| formula | symmetry | system | functional | remark | result | lab value |
|---|---|---|---|---|---|---|
| SnPtS4 | No. 164 | - | GW (G₀W₀@PBE) | - | calculated band gap 1.14 eV | - |
| CsK3Cl4 | No. 221 | under biaxial strain of -0.8% in the (001) plane | PBE | - | average volume per atom 35.7 A^3/atom | - |
| wurtzite cadmium sulphide | No. 186 | +4.5% [11-20]/[0001] shear strain | LDA | - | lowest Γ-point phonon frequency excluding acoustic modes (imaginary reported as negative) 42.00 cm⁻¹ | - |
| cubic perovskite BTO | - | under biaxial strain of -4.5% in the (110) plane | PBEsol | - | average volume per atom 11.8 A^3/atom | unstrained BaTiO3 (Pm-3m): volume = 13.61 Å³/atom (diffraction) |
| NaNbSeS | No. 187 | uniaxial [0001] strain of -1.5% | optB88-vdW | - | calculated band gap 0.64 eV | - |
| AlCu | No. 59 | - | EAM (force field) | doubtful: it relaxed to a cell whose proportions differ from the given one's by over 8%; without LO-TO splitting | top zone-centre optical mode 282 cm⁻¹ | - |
| Cs2SnGeI6 | No. 83 | - | HSE06@PBE | - | calculated band gap 0.66 eV | Cs2SnGeI6 (alloy, R3m): band gap = 1.5 eV (film, optical absorption) |
| La2MnCoPb2 | No. 115 | - | r2SCAN | - | DOS at the Fermi level 0.681 states/eV per atom; electron spin polarization in an energy window around E_F -55.16 %; largest atomic spin magnetic moment 4.114 Bohr magnetons | - |
| copper indium diselenide | No. 31 | - | PBE | - | lattice parameter a 4.192 Å; lattice constant b 8.368 Å; lattice parameter c 5.843 Å; crystallographic density D_x 5.449 g cm⁻³; average distance from each atom to its closest neighbor 2.489 Å; min. Se–1NN distance 2.428 Å | CuInSe2 (chalcopyrite, I-42d): density = 5.77 g/cm³ |
| TiVO4 | Pc | +0.5% uniaxial strain along [001] | LDA+U | - | largest atomic spin magnetic moment 1.011 Bohr magnetons | - |
| TaNb2AsP2 | No. 8 | uniaxial [100] strain of -1% | PBE | - | lattice parameter a 11.91 Å; lattice constant b 3.388 Å; lattice parameter c 10.18 Å; crystallographic density D_x 8.483 g cm⁻³; average distance from each atom to its closest neighbor 2.548 Å; min. Ta–1NN distance 2.545 Å | - |
| indium monoselenide | - | 2D slab, +1.2% in-plane biaxial strain | HSE06 | - | calculated direct gap E_g,dir 2.057 eV | - |
| Pb2SSe | No. 123 | +2% [001] uniaxial strain, lateral dimensions fixed | PBEsol | - | lowest Γ-point phonon frequency excluding acoustic modes (imaginary reported as negative) -50.42 cm⁻¹ | - |
| GaAlP2 | No. 115 | under biaxial strain of -1.2% in the (110) plane | PBEsol | without LO-TO splitting | top zone-centre optical mode 443 cm⁻¹ | - |
| CuAu-ordered InGaSb2 | P-4m2 | +1% biaxial strain in the (001) plane | LDA | - | lowest Γ-point phonon frequency excluding acoustic modes (imaginary reported as negative) 41.64 cm⁻¹ | - |
| NbSSe | - | 2D slab | PBEsol | - | DOS near E_F (about ±0.2 eV) 0.888 states/eV per atom | - |